First-principles data

[r2SCAN] InAl3N3As in P3m1: lattice parameter a = 3.394 Å, unit cell dimension c = 11.44 Å, calculated density = 4.548 g cm⁻³, mean NN distance = 1.996 Å
[PBEsol] As1 Ga3 P2 in #156, (0001)-plane biaxial strain: -1.5%: lattice parameter a = 3.838 Å, unit cell dimension c = 9.611 Å, calculated density = 4.688 g cm⁻³, mean NN distance = 2.356 Å, d_min(As–first shell) = 2.390 Å, longest As–neighbour distance in the first coordination sphere = 2.441 Å
[r2SCAN] NaBrF2 in P63/mmc, -1% uniaxial strain along [0001]: lattice parameter a = 3.780 Å, unit cell dimension c = 11.66 Å, calculated density = 3.241 g cm⁻³, mean NN distance = 2.085 Å, d_min(Br–first shell) = 1.989 Å, longest Br–neighbour distance in the first coordination sphere = 1.989 Å
[HSE06] ordered CuGaS0.5Te1.5 in #5, (001)-plane biaxial strain: -1%: lattice parameter a = 12.82 Å, unit-cell parameter b = 5.851 Å, unit cell dimension c = 5.922 Å, calculated density = 5.669 g cm⁻³, mean NN distance = 2.423 Å, d_min(Ga–first shell) = 2.337 Å
[r2SCAN+rVV10] InGaTe2 in P3m1: lattice parameter a = 4.184 Å, unit cell dimension c = 17.39 Å, calculated density = 5.538 g cm⁻³, mean NN distance = 2.683 Å
[r2SCAN] F3 Li3 Mo1 O3 in #146, at a pressure of 1.5 GPa: lattice parameter a = 5.005 Å, unit cell dimension c = 13.77 Å, calculated density = 3.699 g cm⁻³, mean NN distance = 1.873 Å, d_min(Mo–first shell) = 1.743 Å, longest Mo–neighbour distance in the first coordination sphere = 1.743 Å
[r2SCAN] cobalt aluminum silicide CoAlSi in #216: lattice parameter a = 5.454 Å, calculated density = 4.667 g cm⁻³, mean NN distance = 2.362 Å
[r2SCAN] SiGe3 in R3m, -3% biaxial strain in the (0001) plane: lattice parameter a = 3.847 Å, unit cell dimension c = 39.28 Å, calculated density = 4.868 g cm⁻³, mean NN distance = 2.380 Å, d_min(Ge–first shell) = 2.368 Å, longest Ge–neighbour distance in the first coordination sphere = 2.449 Å
[r2SCAN] ordered BeSe0.4Te0.6 in #119: lattice parameter a = 3.871 Å, unit cell dimension c = 27.20 Å, calculated density = 4.771 g cm⁻³, mean NN distance = 2.354 Å
[HSE06] lithium hydroselenide in #9, -1.6% [001] uniaxial strain: lattice parameter a = 5.894 Å, unit-cell parameter b = 5.895 Å, unit cell dimension c = 6.293 Å, calculated density = 2.645 g cm⁻³, mean NN distance = 1.844 Å, d_min(H–first shell) = 1.467 Å
[r2SCAN] ordered Cd0.25Zn0.75S in #38: lattice parameter a = 3.884 Å, unit-cell parameter b = 7.803 Å, unit cell dimension c = 11.06 Å, calculated density = 4.328 g cm⁻³, mean NN distance = 2.358 Å, d_min(Cd–first shell) = 2.486 Å
[HSE06+D3] HBr phase III in Cmc21, at 1 GPa: lattice parameter a = 6.138 Å, unit-cell parameter b = 5.152 Å, unit cell dimension c = 5.382 Å, calculated density = 3.157 g cm⁻³, mean NN distance = 1.443 Å, d_min(H–first shell) = 1.443 Å; vs experiment: HBr (Cmc21): a = 6.12, b = 5.44, c = 5.614 Å (diffraction, on the paper's own axes); HBr (cubic, Fm-3m) at ambient pressure: density = 2.78 g/cm³ (100 K)